Computed values

Q: What does DFT (r2SCAN) give for hexagonal TiPtAl (P63/mmc, hexagonal)?
A: The average volume per atom is 15.3 Å^3/atom.

Task: estimate the r²SCAN+U+rVV10 result for triclinic TiSCl (P1, triclinic).
Answer: ρ_calc 2.96 g/cm³

Q: What does DFT (r2SCAN) give for orthorhombic CeNiGa2 (Cmmm, orthorhombic)?
A: The maximum magnetic moment on an individual atom is 0.86 Bohr magnetons and the modulus of the electron spin polarization P(EF) is 30 %.

Task: estimate the hybrid DFT (HSE06) result for monoclinic Li3FeNbO5 (Cm, monoclinic).
Answer: calculated direct gap Eg^dir 2.29 eV and ρ_calc 4.34 g/cm³

Q: What does vdW-DF-cx give for As2S3 (Cm)?
A: The average volume per atom is 22.5 Å^3/atom.
Measurements on As2S3 (P21/c) find a volume of 23.14 Å³/atom (diffraction).

Task: estimate the DFT (r2SCAN) result for cubic LaAlO3 (Pm-3m).
Answer: ρ_calc 6.54 g/cm³, E_hull (compound itself excluded from the hull) -67 meV per atom and cohesion energy 6.82 eV atom⁻¹
When LaAlO3 (pseudocubic perovskite, R-3c) is measured, the density is 6.51 g/cm³ (single crystal, 298 K).

Q: What does PBE0 give for rhombohedral RbF3 (R-3m, rhombohedral)?
A: The calculated direct gap Eg^dir is 5.43 eV and the ρ_calc is 2.38 g/cm³.

Task: estimate the DFT (r2SCAN) result for trigonal Cs2TeO3 (P321, trigonal).
Answer: r2SCAN electronic dielectric constant 2.88

Q: What does DFT (r2SCAN) give for trigonal Sc2CuGa3 (P3m1, trigonal)?
A: The average volume per atom is 17.2 Å^3/atom.

Q: What does r²SCAN+rVV10 give for CaAgN (I4/mmm)?
A: The average volume per atom is 18.1 Å^3/atom.

Task: estimate the DFT (r2SCAN) result for rhombohedral Ba2LaRuO6 (R-3, rhombohedral).
Answer: average volume per atom 15.7 Å^3/atom
When Ba2LaRuO6 (P-1) is measured, the volume is 15.59 Å³/atom (diffraction).

Task: estimate the r²SCAN+U result for rhombohedral ZnFeInO4 (R3m, rhombohedral).
Answer: average volume per atom 11.9 Å^3/atom

Task: estimate the DFT (PBE) result for huntite-type GdAl3(BO3)4.
Answer: net magnetization 0.35 Bohr magnetons per atom

Q: What does PBEsol+DMFT at 600 K give for tetragonal BaSrCuHgO4 (P4mm, tetragonal) (double counting: following, kelvin: 600)?
A: The proportion of states on the magnetic ions at the poorer edge of the DMFT band gap, defined as 0 if the gap is absent or set by a broad band is 0.0 %.

Q: What does hybrid DFT (HSE06) give for rhombohedral LiRhF6 (R-3, rhombohedral)?
A: The calculated direct gap Eg^dir is 2.02 eV.

Q: What does DFT (PBE) give for CsNbTeO6 (Imma)?
A: The net magnetization is 0.00 Bohr magnetons per atom.

Task: estimate the DFT (r2SCAN) result for rhombohedral BaFeO3 (R3m, rhombohedral).
Answer: ρ_calc 6.19 g/cm³, E_hull (compound itself excluded from the hull) 15 meV per atom and cohesion energy 5.29 eV atom⁻¹
As measured, BaFeO3 (perovskite type) has a density of 6.303 g/cm³ (X-ray cell volume).

Task: estimate the r²SCAN+U, at the ground state's structure result for Ba3Si4B4O17 (P1).
Answer: estimated E_CBM − E_5d for Eu²⁺ 0.68 eV

Q: What does DFT (PBE) give for HoCo2Ge2 (I4/mmm)?
A: The average volume per atom is 15.7 Å^3/atom.

Q: What does DFT (r2SCAN) give for RbBi3F10 (Fm-3m)?
A: The formation energy is -2.70 eV atom⁻¹.

Q: What does DFT (r2SCAN) give for hexagonal TmRhBi (P-62m, hexagonal) (remark: 4f levels left out)?
A: The calculated band-gap energy is 0.00 eV.

Task: estimate the DFT (r2SCAN) result for tetragonal LaAu3Sb2 (P4/nmm, tetragonal).
Answer: shear modulus 26 GPa and modulus of elasticity 70 GPa

Q: What does hybrid DFT (HSE06) give for cubic Li3P (Fm-3m, cubic)?
A: The calculated direct gap Eg^dir is 4.17 eV.

Task: estimate the DFT (PBE) result for orthorhombic RbKPd (Pnma, orthorhombic).
Answer: average volume per atom 39.2 Å^3/atom